Formula  Space group  Theory  Remark  Result  experimental value
wurtzite InSb  -  PET-MAD-S 1.6 (machine-learned potential)  without LO-TO splitting  highest-frequency Γ mode without LO–TO splitting 176 cm-1  InSb (F-43m): highest zone-centre phonon 184.8 cm⁻¹
FePd3  P4/mmm  GGA-PBE  not the ground state  density of states within about 0.2 eV of the Fermi energy 0.753 states/eV per atom; ⟨v_F⟩ 4.698 10⁵ m/s; spin polarization near E_F -40.21 %; largest local magnetic moment (spin contribution) 3.045 μB  FePd3 (AuCu3 type, Pm-3m): ordered moment 2.73 μB (for Fe, literature value, atomic order possibly incomplete)